Simulation summary

Al4P2AsSb (space group R3m, #160), 8 GPa | DFT-PBEsol | volume: 21.0 Å³ per atom
alpha-tungstic oxide (space group P4/nmm, #129) | MS-PBEl | volume: 14.3 Å³ per atom; vs measured: volume = 13.83 Å³/atom (diffraction)
MgSbS2I (space group C2/m, #12) | DFT-r2SCAN | volume: 25.9 Å³ per atom
NiAuTe (space group F-43m, #216) | MACE-MPA-0 (machine-learned potential) | volume: 19.4 Å³ per atom
Mo3Ag (space group Cmmm) | DFT-r2SCAN | volume: 16.0 Å³ per atom
Pb2MgSnTe4 (space group R3m, #160) | DFT-HSE06 | volume: 31.9 Å³ per atom
SrPb2Br5Cl (space group Cm, #8) | DFT-r2SCAN | volume: 34.9 Å³ per atom
PdAu (space group P-3m1, #164) | DFT-r2SCAN | volume: 16.3 Å³ per atom